DFT results

According to GGA-PBE, Ba6PNBi2 (P-6m2, No. 187) ((2+2) SL) has a calculated band gap of 0.35 eV. According to SCAN, Mo (Im-3m, No. 229) has a density of states within about 0.4 eV of the Fermi level of 0.579 states/eV per atom, a Drude plasma energy (mean over directions) of 8.769 eV and a resistivity times mean free path, ρλ (mean over directions) of 6.215 10⁻¹⁶ Ω m². As measured, it has a plasma energy of 7.46 eV (Drude fit by eye to infrared optical constants). As measured, Mo (Im-3m) has a product of resistivity and mean free path of 6.2 10⁻¹⁶ Ω m² (film, 295 K, by Fuchs' model, Fuchs-Sondheimer fit of resistivity against thickness). At the PET-OMat-S (machine-learned potential) level, Cd4TeSSe2 (P3m1, No. 156) ((1+1) SL) shows a formation energy of -0.57 eV/atom. According to GGA-PBE, LaYBr3Cl3 (P-6, No. 174) ((1+1) SL) (remark: doubtful: it includes the strain energy of another functional's geometry) has a formation energy of -2.18 eV/atom. According to PET-OMat-S (machine-learned potential), MoWN2 (P-3m1, No. 164) ((1+1) SL) has a shear modulus (Hill average) of 222.2 GPa, a Young's modulus (Hill average) of 550.3 GPa and a highest zone-centre vibration of the computed cell of 567.7 cm⁻¹. At the GGA-PBE level, CrFeN2 (P3m1) shows a magnetic moment of 0.42 μB/atom. According to GGA-PBE, InGaSbBi (R3m, No. 160) ((1+1) SL) has a density of states within about 0.4 eV of the Fermi level of 0.123 states/eV per atom. According to GGA-PBEsol, InGaAl2P4 (R3m, No. 160) ((1+1) SL) has a calculated band gap of 1.17 eV. At the PBE+D4 level, CdMg3Se2S2 (Cm, No. 8) ((1+1) SL) shows a hole mass (harmonic mean over directions) of 0.565 m_e. At the MACE-MPA-0 (machine-learned potential) level, SnPbP2 (P2/c, No. 13) ((2+2) SL) shows a shear modulus (Hill average) of 9.73 GPa, a Young's modulus (Hill average) of 26.89 GPa, a Poisson's ratio (Hill average) of 0.381, a longitudinal speed of sound in a polycrystal of 2.907 km/s, a transverse speed of sound in a polycrystal of 1.274 km/s and an elastic Debye temperature of 143.0 K. According to PET-OMAD-S (machine-learned potential), Pt2BiSn (P-6m2) has an elastic constant C44 of 37.33 GPa and a highest zone-centre vibration of the computed cell of 178.7 cm⁻¹. At the LDA level, AlGaP2O8 (C2, No. 5) ((2+2) SL) shows an electron effective mass of 0.62 m_e. According to r²SCAN, TiW2VC2 (Pm, No. 6) has a mean distance from W to its 3 nearest neighbours of 2.092 Å. According to GGA-PBE, MoGeSi (Cmmm, No. 65) has a calculated band gap of 0.00 eV. At the vdW-DF-cx level, a sheet of InS (two layers, parallel, S over S) shows an electron affinity of 4.49 eV. According to LDA, Ta2NbCN2 (Amm2, No. 38) (remark: doubtful: it includes the strain energy of another functional's geometry) has a formation energy of -1.18 eV/atom.